F6NaRb2Tl [R-3] by DFT-r2SCAN => ΔE_f -2.68 eV atom⁻¹
In2Pb [C2/m] by DFT-HSE06 => calculated bandgap 0.00 eV
Hf4CN3 [Pmmm] by DFT (LDA) => ΔE_f -1.90 eV atom⁻¹
CCoPdY2 [P4/mmm] by DFT-r2SCAN => c-axis resistivity scaling figure of merit (ρ_0λ) 7.885 10⁻¹⁶ Ω m²
Ag2Cl6InNa [R3] by DFT-r2SCAN => lowest zone-center optical phonon frequency (negative if imaginary) 39.21 cm-1
1T-palladium diselenide by HISS => volume per atom 20.5 Å³ per atom; vs observed: PdSe2 (Pbca): volume 21.20 Å³/atom (diffraction)
chalcopyrite lithium gallium telluride by DFT-PBEsol => c33 41.47 GPa, c44 18.40 GPa, Poisson's ratio (Voigt–Reuss–Hill average) 0.316, polycrystalline longitudinal elastic wave velocity v_l 3.132 km/s, polycrystalline transverse sound velocity 1.626 km/s, Debye temperature from elastic wave velocities 175.6 K
InY4Ga3 [P4/mmm] by DFT-r2SCAN => phonon contribution to the basal-plane electrical resistivity at 300 K 27.53 μΩ-cm, c-axis ρ_e-ph at 300 K 27.92 μΩ-cm, electron-phonon mass enhancement parameter λ 0.327, average distance an electron travels between collisions at 300 K 8.188 nm
In2Al4Sb3As3 [P3m1] by N12 => ΔE_f -0.06 eV atom⁻¹
AgCuZnGeTe4 [I-4] by DFT-PBEsol => mean density of states in a window of roughly ±0.2 eV centred on E_F 0.122 states/eV per atom, G_VRH 19.22 GPa, E_Hill 51.39 GPa, c11 69.22 GPa, c12 43.14 GPa, c13 44.78 GPa
GePtO4 [P2/m] by AM05 => volume per atom 10.2 Å³ per atom
Ta2WMoP4 [Pmm2] by WC => calculated bandgap 0.00 eV